{"compound": "cubic strontium fluoride", "space_group": "Fm-3m", "method": "PBEsol", "Poisson's ratio (Hill average)": 0.298, "longitudinal speed of sound in a polycrystal [km/s]": 5.244, "transverse speed of sound in a polycrystal [km/s]": 2.814, "elastic Debye temperature [K]": 371.4, "experiment": "Poisson's ratio 0.289 (fluorite, 300 K, Hill average of single-crystal constants, ultrasonic pulse), longitudinal speed of sound 5.248 km/s (fluorite, 295 K, Hill average of single-crystal constants, ultrasonic pulse), transverse speed of sound 2.844 km/s (fluorite, 300 K, Hill average of single-crystal constants, ultrasonic pulse), Debye temperature 380 K (from elastic constants, ultrasonic elastic constants at low temperature)"}
{"compound": "NaCl-type rubidium bromide", "method": "PBEsol", "Poisson's ratio (Hill average)": 0.287, "longitudinal speed of sound in a polycrystal [km/s]": 2.603, "transverse speed of sound in a polycrystal [km/s]": 1.424, "elastic Debye temperature [K]": 138.2, "experiment": "Poisson's ratio 0.29 (polycrystal, 298 K), longitudinal speed of sound 2.59 km/s (at 298 K), transverse speed of sound 1.382 km/s (NaCl structure, polycrystal, derived from elastic constants and density, VRH average), Debye temperature 129 K (from elastic constants)"}
{"compound": "rock-salt lithium hydride", "system": "at 20 GPa", "method": "PBEsol", "Poisson's ratio (Hill average)": 0.169, "longitudinal speed of sound in a polycrystal [km/s]": 13.49, "transverse speed of sound in a polycrystal [km/s]": 8.513, "elastic Debye temperature [K]": 1558, "experiment": "LiH (Fm-3m) at ambient pressure: Poisson's ratio 0.089 (powder, ultrasonic pulse-echo), longitudinal speed of sound 10.15 km/s (polycrystal, 298 K, 7Li isotope, Voigt average of single-crystal constants, ultrasound), transverse speed of sound 6.7 km/s (polycrystal, 298 K, 7Li isotope, shock waves), Debye temperature 1083 K (300 K, from elastic constants, from ultrasonic elastic constants)"}
{"compound": "AuCu3-type lanthanum tristannide", "method": "PBEsol", "Poisson's ratio (Hill average)": 0.280, "longitudinal speed of sound in a polycrystal [km/s]": 3.690, "transverse speed of sound in a polycrystal [km/s]": 2.038, "elastic Debye temperature [K]": 226.6, "experiment": "Debye temperature 205 K (calorimetric, experimental value quoted from Bucher et al.)"}
{"compound": "double perovskite Cs2AgAsBr6", "method": "WC", "Poisson's ratio (Hill average)": 0.317, "longitudinal speed of sound in a polycrystal [km/s]": 3.120, "transverse speed of sound in a polycrystal [km/s]": 1.614, "elastic Debye temperature [K]": 169.5}
{"compound": "antifluorite Li2Se", "space_group": "Fm-3m", "method": "PBEsol", "Poisson's ratio (Hill average)": 0.196, "longitudinal speed of sound in a polycrystal [km/s]": 4.933, "transverse speed of sound in a polycrystal [km/s]": 3.033, "elastic Debye temperature [K]": 383.6}
{"compound": "rock-salt ScN", "space_group": "Fm-3m", "method": "PBEsol", "Poisson's ratio (Hill average)": 0.192, "longitudinal speed of sound in a polycrystal [km/s]": 9.948, "transverse speed of sound in a polycrystal [km/s]": 6.145, "elastic Debye temperature [K]": 902.4, "experiment": "Debye temperature 721 K"}
{"compound": "zinc-blende beryllium selenide", "space_group": "F-43m", "method": "PBEsol", "Poisson's ratio (Hill average)": 0.225, "longitudinal speed of sound in a polycrystal [km/s]": 5.915, "transverse speed of sound in a polycrystal [km/s]": 3.524, "elastic Debye temperature [K]": 452.6}
{"compound": "TiAu2Al", "space_group": "Fm-3m", "method": "PBEsol", "Poisson's ratio (Hill average)": 0.410}
{"compound": "A15 V3Au", "space_group": "Pm-3n", "method": "PBEsol", "Poisson's ratio (Hill average)": 0.340, "longitudinal speed of sound in a polycrystal [km/s]": 5.477, "transverse speed of sound in a polycrystal [km/s]": 2.699, "elastic Debye temperature [K]": 375.3}
{"compound": "Cu3Au-type Ni3Sn", "method": "PBEsol", "Poisson's ratio (Hill average)": 0.297, "longitudinal speed of sound in a polycrystal [km/s]": 5.586, "transverse speed of sound in a polycrystal [km/s]": 3.000, "elastic Debye temperature [K]": 430.4}
{"compound": "zinc-blende ZnSe", "space_group": "F-43m", "system": "at 1 GPa", "method": "PBEsol", "Poisson's ratio (Hill average)": 0.321, "longitudinal speed of sound in a polycrystal [km/s]": 4.466, "transverse speed of sound in a polycrystal [km/s]": 2.294, "elastic Debye temperature [K]": 273.1, "experiment": "ZnSe (F-43m) at ambient pressure: longitudinal speed of sound 4.27 km/s (298 K), transverse speed of sound 2.46 km/s, Debye temperature 270 K (calorimetric, T to 0 limit, from fit to heat capacity data); ZnSe (sphalerite, F-43m) at ambient pressure: Poisson's ratio 0.28 (CVD material)"}